PBE0 gives SnAs₄O₁₂ (No. 60) an Eg (PBE0) of 5.07 eV.

PBEsol+U predicts that Nb₂LiO₅ (No. 2) has a static dielectric constant κ of 29.1.

r²SCAN+U gives PaFe₃O₈ (No. 8) a formation energy from the elements of -2.05 eV per atom.

HSE06 hybrid DFT predicts that Cd2Ta2O7 (Fd-3m) has an ε∞ of 4.71, a lowest optical phonon frequency at Γ of 40 cm⁻¹ and a highest optical phonon frequency for q → 0 including the nonanalytic term of 932 cm⁻¹.

G0W0@r²SCAN (with r²SCAN's spin-orbit coupling added) predicts that BaSn3O4 (P-62c) has a theoretical lowest direct G₀W₀ quasiparticle gap including SOC of 3.10 eV and a lowest direct bandgap relative to the fundamental bandgap (one-shot GW with spin-orbit interaction) of 0.00 eV.

HSE06 hybrid DFT gives M-yttrium tantalate (No. 15) an average volume per atom of 12.2 Å^3/atom. In the lab, YTaO4 (P2/c) shows a volume of 12.22 Å³/atom (diffraction).

Ziman's formula (on r²SCAN's electron-phonon coupling, with PBEsol's spin-orbit correction) gives In₄IrCa (No. 51) a (1/ρ)(dρ/dT) of the phonon-limited resistivity at room temperature in r2SCAN with any SOC correction of 0.347 % per K.

r2SCAN meta-GGA predicts that Sn₂MnCdO₆ (No. 146) has a calculated density of 6.66 g/cm³, an energy relative to competing phases of 26 meV/atom and an E_coh per atom of 4.54 eV per atom.

DFT (PBEsol) gives Sr2Cu2In (Immm) an average volume per atom of 24.6 Å^3/atom.

r2SCAN meta-GGA predicts that K2Mn3S4 (P2/c) has a calculated density of 2.92 g/cm³, an energy relative to competing phases of -47 meV/atom and an E_coh per atom of 3.87 eV per atom. When K2Mn3S4 (orthorhombic) is measured, the density is 2.85 g/cm³ (single crystal, pycnometry).

r2SCAN meta-GGA gives W₂Ta (No. 139) a total magnetic moment per atom of 0.00 μB per atom.

r2SCAN meta-GGA gives the Co₂Fe₁₅Dy₂C (111) surface (No. 12) a γ_surf of 2.06 J m-2.